Within r2SCAN+rVV10, Cl3 Cs1 Sn1 in R3m is found to have a computed direct band gap of 1.37 eV. In the lab, Cl3 Cs1 Sn1 (cubic perovskite, Pm-3m) shows a band gap of 2.83 eV (powder, 300 K, UV-visible diffuse reflectance).
Within hybrid DFT (HSE06), Au1 Cs2 Li1 O2 in Fmmm is found to have a computed direct band gap of 2.93 eV.
LiPHF5 in P-1 was studied in hybrid DFT (HSE06), where its computed direct band gap equals 10.21 eV.
SrCS3 in R3c was studied in hybrid DFT (HSE06), where its computed direct band gap equals 2.03 eV.
Within hybrid DFT (HSE06), Hg1 Li2 Sb2 Zn1 in P-4m2 is found to have a computed direct band gap of 0.27 eV and a density ρ of 6.50 g/cm³.
Within hybrid DFT (HSE06), Be1 I4 Na2 in Pnma is found to have a computed direct band gap of 5.11 eV and a computed fundamental gap including spin–orbit effects of 4.75 eV.
Cl4 K2 Mg1 in I4/mmm was studied in hybrid DFT (HSE06), where its computed direct band gap equals 6.57 eV.
Within hybrid DFT (HSE06), Bi2 Ir1 Rh1 Zr2 in P-4m2 is found to have a computed direct band gap of 1.38 eV.
Ba1 F1 Na1 Te1 in P4/nmm was studied in DFT (r2SCAN), where its computed direct band gap equals 3.22 eV.
Within hybrid DFT (HSE06), Cl1 I1 in P21/c is found to have a computed direct band gap of 2.78 eV.
Within hybrid DFT (HSE06), TeF5 in P1 is found to have a computed direct band gap of 5.58 eV.
AlVO4 in C2221 was studied in DFT (r2SCAN), where its computed direct band gap equals 3.80 eV.